[B3LYP] TiSi7C8 (P3m1): calculated smallest direct gap = 2.929 eV
[HSE] SrTi2SnO6 (strontium titanium tin oxide) (P4/mmm): calculated smallest direct gap = 2.662 eV
[rSCAN] Pt3SeS5, sheet: calculated smallest direct gap = 2.054 eV
[GGA-PBEsol] Cd2HfGeO6 (R3): calculated smallest direct gap = 2.107 eV
[r²SCAN] hexagonal WO3 (P6/mmm): calculated smallest direct gap = 1.337 eV [observed: WO3 (P21/c): smallest direct gap 3.5 eV (direct optical gap, photoelectrochemical)]
[r²SCAN] HfSe2 (hafnium selenide) (P2_1/c): calculated smallest direct gap = 1.272 eV [observed: HfSe2 (1T, P-3m1): smallest direct gap 2.02 eV (reflectivity)]
[GLLB-SC] ordered AlSb0.75As0.25 (Amm2), -0.8% biaxial strain in the (001) plane: calculated smallest direct gap = 1.160 eV
[HSE06@PBE] HfWO5 (hafnium tungsten oxide) (I4mm), at 2.5 GPa: calculated smallest direct gap = 3.310 eV
[HSEsol] Pb2O3 (lead oxide) (P2_1/c), +3.6% uniaxial strain along [100]: calculated smallest direct gap = 2.097 eV
[HSE06@PBE] Pb3SeTe2 (P-3m1): calculated smallest direct gap = 1.014 eV
[GGA-PBE] CuAu-ordered InGaP2 (P-4m2), -1.5% biaxial strain in the (001) plane: calculated smallest direct gap = 0.813 eV [observed: unstrained Ga0.5In0.5P (alloy, F-43m): band gap 1.9 eV (298 K, direct, random alloy (disordered Ga/In))]
[HSE06@PBE] HfSiO4 (Cmmm), -1.2% biaxial strain in the (100) plane: calculated smallest direct gap = 3.654 eV